* ZrAsTe in Immm: r²SCAN+rVV10 magnetic moment 0.00 μB per atom
* hexagonal NaSrAs in P-62m, #189: r2SCAN meta-GGA magnetic moment 0.00 μB per atom
* Ba2BiNiO6 in Fm-3m: r²SCAN+U magnetic moment 0.10 μB per atom
* trigonal Bi2Sb4Te6Se3 in P-3m1, #164: r²SCAN+D4 magnetic moment 0.00 μB per atom
* orthorhombic YCo2B6 in Immm, #71: DFT (PBE) magnetic moment 0.00 μB per atom
* monoclinic Sr2LuRuO6 in P21/c, #14: DFT (PBE) magnetic moment 0.00 μB per atom
* hexagonal tellurium trioxide in P6322, #182: r2SCAN meta-GGA magnetic moment 0.00 μB per atom
* hematite (iron(III) oxide): PBE0 magnetic moment 0.00 μB per atom; vs experiment: saturation moment per atom = 0.002 μB (α (hematite), in a saturating field, along perpendicular to [111], weak ferromagnetic moment of canted antiferromagnet)
* monoclinic hydrogen iodide in C2/c, #15: r²SCAN+D4 magnetic moment 0.00 μB per atom
* orthorhombic Sc2Mn3Fe in Cmcm, #63: r2SCAN meta-GGA (remark: the magnetic order is undecided) magnetic moment 0.58 μB per atom
* orthorhombic CaCuFe2O5 in Cmcm, #63: r2SCAN meta-GGA magnetic moment 0.00 μB per atom
* La2Ni7 in R-3m: r2SCAN meta-GGA (remark: the magnetic order is undecided) magnetic moment 0.15 μB per atom; vs experiment: La2Ni7 (P63/mmc): saturation moment per atom = 0.08556 μB (in a saturating field, 4.2 K, magnetisation extrapolated from high field)
* rhombohedral CuNb(BO3)2 in R-3, #148: r2SCAN meta-GGA magnetic moment 0.00 μB per atom
* cubic MgCo2 in Fd-3m, #227: DFT (PBE) magnetic moment 0.97 μB per atom
* tetragonal V2O(PO4): DFT (PBE) magnetic moment 0.00 μB per atom; vs experiment: VP0.5O2.5 (alloy, C2/c): saturation moment per atom = 0.0675 μB (2 K, magnetisation)
* AlB2-type yttrium diboride in P6/mmm, #191: DFT (PBE) magnetic moment 0.00 μB per atom